Calculations on chalcopyrite CdSnP2 (I-42d) with r²SCAN+rVV10 yield a static permittivity of 13.3. In experiments on CdSnP2 (I-42d), the static permittivity is 11.8 (chalcopyrite).
With r²SCAN0, we obtain for parascandolaite (KMgF3) a calculated least direct gap of 11.42 eV.
Calculations on Ca3Al2Si3O12 garnet with vdW-DF3-opt2 yield an isotropic shear modulus of 103 GPa, an isotropic Young's modulus of 255 GPa, an isotropic Poisson's ratio of 0.240, an elastic constant C11 of 310 GPa, an elastic constant C12 of 89.6 GPa and an elastic constant C13 of 89.6 GPa. In the lab, Ca3Al2Si3O12 (Ia-3d) shows a shear modulus of 107 GPa (grossular garnet), a Poisson's ratio of 0.24 (grossular, isotropic mean value for mineral), a C11 of 321.7 GPa (grossular, garnet, single crystal, 298 K, 99 mol% grossular) and a C12 of 91.2 GPa (grossular, garnet, single crystal, 298 K, 99 mol% grossular).
With HSE06+D3, we obtain for KPb2Cl5 (P21/c) (remark: it relaxed far from the starting structure; without LO-TO splitting) a top optical phonon of 224 cm⁻¹.
With GGA-PBE, we obtain for cubic perovskite BaIrO3 a net moment of 0.00 μB per atom. Experimentally, BaIrO3 (9R, C2/m) has a saturation moment per atom of 0.006 μB (single crystal, weak ferromagnetism, approximate, below Tc).
Calculations on antifluorite K2O (Fm-3m) with revTPSS yield an energy of formation of -1.02 eV per atom. Experimentally, it has a formation enthalpy of -86.4 kcal/mol (anti-fluorite, 298 K).
With HSE, we obtain for ZnWO4 (P2/c) an isotropic shear modulus of 48.1 GPa, an isotropic Young's modulus of 130 GPa, an isotropic Poisson's ratio of 0.352, an elastic constant C11 of 235 GPa, an elastic constant C12 of 94.4 GPa and an elastic constant C13 of 120 GPa.
Calculations on cubic B6 Nd1 (Pm-3m) with BLYP yield a lattice constant a of 4.164 Å. Measurements on B6 Nd1 (Pm-3m) find a = 4.129 Å (CaB6 type, single crystal, X-ray diffraction).
With r²SCAN, we obtain for orthorhombic Mn1 O4 S1 (Cmcm) a cohesive energy of 4.65 eV per atom.
Calculations on monoclinic Cu2GeS3 (Cc) with r²SCAN0 yield a volume of 18.3 Å³ per atom.
With GGA-PBE, we obtain for cubic CsPbCl3 (Pm-3m) a lattice constant a of 5.736 Å. As measured, it has a = 5.605 Å (cubic).
Calculations on WB4 (P63/mmc) with LAK yield a bulk modulus of 300 GPa. Experimentally, WB4 (hexagonal hP10, P63/mmc) has a bulk modulus of 262.5 GPa (single crystal, 295 K, single-crystal X-ray diffraction under pressure to 54 GPa).
With B3LYP, we obtain for zinc blende CuBr a highest phonon at Γ with LO-TO splitting of 147 cm⁻¹ and a LO phonon at Γ of 147 cm⁻¹. In experiments on CuBr (F-43m), the zone-centre LO phonon is 169 cm⁻¹ (zinc blende, 190 K, Raman).
With revPBE+D3, we obtain for ilmenite NiTiO3 (R-3) (remark: D3 may have made this false) a volume of 10.1 Å³ per atom. In the lab, NiTiO3 (R-3) shows a volume of 10.08 Å³/atom (diffraction).
With rev-vdW-DF2, we obtain for spinel CdCr2Se4 (Fd-3m) a net moment of 0.86 μB per atom. Measurements on it find a saturation moment per atom of 0.854 μB (spinel).
With GGA-PBE, we obtain for Ag8SiS6 (Pna21) (remark: it relaxed far from the starting structure) a lattice constant a of 15.170 Å, a lattice constant b of 7.589 Å and a lattice constant c of 10.703 Å. Experimentally, it has a = 15.024, b = 7.428, c = 10.533 Å (diffraction, on the paper's own axes).